First-principles data

ordered Ta1.5Nb0.5O5 (Amm2, No. 38)
functional: PET-OMat-S (machine-learned potential)
atomic volume: 17.8 Å^3/atom

TiMoCN (Cm)
functional: PBE
computed VBM–CBM gap: 0.00 eV

Au4CuAgSn6 (P3m1), +1% uniaxial strain along [0001]
functional: revPBE
computed VBM–CBM gap: 0.00 eV

Mg2CuPAs (P3m1, No. 156)
functional: PET-OMAD-S (machine-learned potential)
G_Hill: 22.64 GPa
Hill-averaged Young's modulus: 60.93 GPa
C11: 102.3 GPa
C12: 56.44 GPa
C13: 45.45 GPa
C33: 94.67 GPa

B2 NiMn
functional: PBEsol
ΔHf: 0.05 eV atom⁻¹

fluorite TiO2 (Fm-3m, No. 225)
functional: MS2
direction-averaged hole mass mh (harmonic mean): 0.566 m_0
experimental value: TiO2 (anatase, I41/amd): hole mass = 0.8 m_e (298 K)

CaHfAl5Sb5 (Cm, No. 8), biaxially strained by -0.5% in the (010) plane
functional: PBEsol
density of states within about 0.4 eV of the Fermi energy: 0.428 states/eV per atom
total energy per atom referenced to zero strain: 0.347 meV atom⁻¹
mean in-plane normal stress in the tension-positive convention: -0.385 GPa

CaO, pressurized to 6 GPa
functional: PET-OMat-S (machine-learned potential)
remark: without LO-TO splitting
maximum zone-center phonon frequency (no LO-TO splitting): 291 cm-1
experimental value: CaO (Fm-3m) at ambient pressure: highest zone-centre phonon = 295 cm⁻¹ (infrared dielectric response)

L12 PdAu3, uniaxial [001] strain of +1.5%
functional: EAM (force field)
lowest ω_opt(Γ) (< 0 if imaginary): 81.52 cm-1

Al, uniaxial [111] strain of +2%
functional: PET-OMAD-S (machine-learned potential)
atomic volume: 16.3 Å^3/atom
experimental value: unstrained Al (Fm-3m): volume = 16.60 Å³/atom (diffraction)

HgRuP2 (R3m, No. 160)
functional: PBE
atomic volume: 21.2 Å^3/atom

K2NaGaP2 (Ibam, No. 72), uniaxial [010] strain of -3%
functional: PBE+D4
computed smallest valence-to-conduction band gap at the same k-point: 1.475 eV